Simulation summary

1. MgW (space group Cmmm), +0.75% biaxial strain in the (001) plane: PBE volume 17.4 Å³ per atom [experimental value: unstrained MgW (P2/c): volume 32.58 Å³/atom (diffraction)]
2. Cd7ZnSe8 (space group #156): Stillinger-Weber (force field) volume 27.0 Å³ per atom